According to PET-MAD-S 1.6 (machine-learned potential), GeSi in Pmma, no. 51 (+1.2% uniaxial deformation along [001]) (remark: without LO-TO splitting) has a highest phonon wavenumber at q = 0 (without LO–TO splitting) of 477 1/cm. In experiments on Si0.5Ge0.5 (diamond-type random alloy, Fd-3m), the highest zone-centre phonon is 490 cm⁻¹ (film, 300 K, Raman scattering). At the Tersoff (force field) level, SC16 GaAs in Pa-3 (at 4 GPa) (remark: doubtful: the result may have an error that comes from the set-up or the analysis; without LO-TO splitting) shows a highest phonon wavenumber at q = 0 (without LO–TO splitting) of 408 1/cm. Experimentally, GaAs (F-43m) at ambient pressure has a highest zone-centre phonon of 269.1 cm⁻¹ (polycrystal, 295 K, micro-Raman). At the PET-OMat-S (machine-learned potential) level, TaN (tantalum(III) nitride) in P6$_{3}$mc, no. 186 shows a formation energy of -0.75 eV per atom. In experiments on TaN (hexagonal), the formation enthalpy is -251 kJ/mol (298 K). At the MACE-MPA-0 (machine-learned potential) level, AlN$_{3}$Ti$_{4}$ MAX phase shows an atomic volume of 11.3 Å3/atom. In experiments on it, the volume is 11.33 Å³/atom (diffraction). At the DFT (PBEsol) level, NbRe$_{3}$ in Cmmm, no. 65 shows a formation energy of 0.10 eV per atom. At the DFT (PBE) level, Li4SrSe2Br2 in P4/mmm (-1.5% uniaxial strain along [110]) shows a conduction-band effective mass of 0.67 mₑ. At the PET-OMat-S (machine-learned potential) level, Hf$_{8}$N$_{5}$ in P$\bar{4}$m2, no. 115 shows an atomic volume of 14.4 Å3/atom. At the DFT (PBEsol) level, NiSi in Pmmn (at 12 GPa) (remark: without LO-TO splitting) shows a highest phonon wavenumber at q = 0 (without LO–TO splitting) of 461 1/cm. In experiments on NiSi (Pnma), the highest zone-centre phonon is 398 cm⁻¹ (film, Raman scattering at room temperature). At the HSE06@PBE level, Mg$_{2}$GeO$_{4}$ (magnesium orthogermanate) in P$\bar{3}$m1, no. 164 ((0001) biaxial strain, ε = -1%) shows a calculated lowest direct bandgap of 5.157 eV. In the lab, Mg2GeO4 (spinel, Fd-3m) shows an optical gap of 5.1 eV (film, spectroscopic ellipsometry). At the PBE+D3(BJ) level, orthorhombic divanadium pentoxide in Pmmn, no. 59 (pressure: 0.5 GPa) shows an a-axis length of 3.548 angstrom, a unit cell dimension b of 11.65 angstrom, a ρ of 3.396 g/cm^3, an average nearest-neighbor distance ⟨d$_{NN}$⟩ of 1.702 angstrom, a minimum first-shell distance around O of 1.595 angstrom and a distance from oxygen to the furthest atom in its first coordination sphere of 2.051 angstrom. Experiment gives V2O5 (Pmmn) a = 3.545, b = 11.498, c = 4.345 Å (diffraction, on the paper's own axes). Experiment gives V2O5 (orthorhombic, Pmmn) at ambient pressure a density of 3.371 g/cm³ (293 K, calculated from X-ray cell). According to MACE-MPA-0 (machine-learned potential), SrCaGaSbO6 in I-4 has a formation energy of -2.37 eV per atom. According to DFT (PBEsol), Al$_{4}$As$_{7}$Ga$_{4}$Sb in Pm, no. 6 has a formation energy of -0.33 eV per atom. At the PET-OMat-S (machine-learned potential) level, AsLi$_{2}$O$_{6}$Ta in R3, no. 146 ((0001) biaxial strain, ε = +2.4%) shows a strain energy E$_{s}$ of 8.732 meV atom⁻¹ and a ⟨σ$_{∥}$⟩ (tension positive) of 5.892 GPa. At the r2SCAN meta-GGA level, ClLaS$_{4}$Sc$_{2}$ in P4/mmm, no. 123 shows a directional harmonic mean hole mass ⟨1/m$_{h}$*⟩⁻¹ of 0.625 mₑ, an arithmetic mean of the Voigt and Reuss shear moduli of 17.55 GPa, an E$_{VRH}$ of 47.91 GPa, an elastic tensor component C$_{11}$ of 96.37 GPa and an elastic tensor component C$_{12}$ of 62.90 GPa. At the rev-vdW-DF2 level, In2Si2O7 in C2/m (remark: doubtful) shows a directional harmonic mean hole mass ⟨1/m$_{h}$*⟩⁻¹ of 2.110 mₑ. According to DFT (PBE), Nd3Fe2CoAl6 in R-3m has an atomic volume of 18.6 Å3/atom. According to CHGNet 0.3.0 (machine-learned potential), AgCr$_{2}$CuS$_{8}$Ti$_{2}$ in Imm2, no. 44 (+3% uniaxial deformation along [100]) has an atomic volume of 18.6 Å3/atom. According to PET-OMAD-S (machine-learned potential), a sheet of WZrS4 (+0.5% uniaxial strain in its plane, at right angles to a shortest lattice vector) has a strain energy E$_{s}$ of 0.202 meV atom⁻¹ and a uniaxial stress as force per unit width (positive for tension) of 0.401 N/m. At the DFT (PBEsol) level, WFe2Al in Fm-3m (remark: not the ground state) shows a density of states N(E) averaged over approximately E$_{F}$ ± 0.2 eV of 0.798 states/eV per atom, an average electron speed at the Fermi level of 1.925 10⁵ m/s, a spin polarisation near the Fermi level of 87.07 % and a max. atomic spin moment m$_{s}$ of 0.507 Bohr magnetons. At the DFT (PBE) level, zinc-blende CuCl in F-43m (+4.5% uniaxial strain along [110], other dimensions held) shows a strain energy E$_{s}$ of 7.680 meV atom⁻¹ and an axial stress under uniaxial loading (tensile positive) of 2.957 GPa. According to DFT-LDA, Ag$_{2}$I$_{3}$ in R$\bar{3}$c, no. 167 (remark: doubtful: it relaxed to a cell whose proportions differ from the given one's by over 8%) has an atomic volume of 28.8 Å3/atom. At the SevenNet-l3i5+D3(BJ) (machine-learned potential) level, MoS$_{2}$Se$_{2}$W in P$\bar{6}$m2, no. 187 (pressure: 4 GPa) shows a min. optical phonon freq. at Γ (imag. as negative) of 26.04 1/cm. According to DFT-LDA, RuAl in R-3m has a density of states N(E) averaged over approximately E$_{F}$ ± 0.2 eV of 0.695 states/eV per atom and an average electron speed at the Fermi level of 4.425 10⁵ m/s. According to DFT (PBE), MoSi$_{6}$Ta$_{2}$ in Immm, no. 71 has a ρ of 8.015 g/cm^3, an average nearest-neighbor distance ⟨d$_{NN}$⟩ of 2.656 angstrom, an a-axis length of 3.262 angstrom, a unit cell dimension b of 8.100 angstrom, a lattice parameter c of 9.821 angstrom and a mean distance between the tantalum site and the 10 closest atoms of 2.694 angstrom. According to PET-OMat-S (machine-learned potential), Co$_{3}$Fe$_{3}$Pt$_{2}$ in P$\bar{4}$m2, no. 115 has an arithmetic mean of the Voigt and Reuss shear moduli of 76.93 GPa, an E$_{VRH}$ of 198.8 GPa, an elastic tensor component C$_{11}$ of 222.6 GPa, an elastic tensor component C$_{12}$ of 139.7 GPa, an elastic tensor component C$_{13}$ of 124.5 GPa and an elastic tensor component C$_{33}$ of 216.0 GPa. According to r2SCAN meta-GGA, TiO (titanium(II) oxide) in P6$_{3}$/mmc, no. 194 (remark: doubtful: it includes the strain energy of another functional's geometry) has a formation energy of -2.70 eV per atom. When TiO (phase not stated) is measured, the formation enthalpy is -518.4 kJ/mol (298 K). According to DFT (PBE), Nowotny–Juza lithium zinc phosphide has an atomic volume of 15.9 Å3/atom. Experiment gives it a volume of 16.08 Å³/atom (diffraction). At the revPBE+D3(BJ) level, RbAgO in P4/nmm shows a min. optical phonon freq. at Γ (imag. as negative) of -55.63 1/cm. At the rigid-ion Morse (force field) level, cubic barium zirconium oxide (+2% uniaxial deformation along [111]) shows a strain energy E$_{s}$ of 3.913 meV atom⁻¹ and an axial stress under uniaxial loading (tensile positive) of 4.260 GPa. At the r2SCAN+D4 level, AuIn$_{5}$Se$_{8}$ in F$\bar{4}$3m, no. 216 (remark: doubtful: it includes the strain energy of another functional's geometry) shows a formation energy of -0.60 eV per atom. At the PET-OMat-S (machine-learned potential) level, KLaSTe in R3m, no. 160 shows an atomic volume of 34.2 Å3/atom. According to GLLB-SC, AlB7N8 in Cm (at 4 GPa) has a conduction-band effective mass of 1.51 mₑ.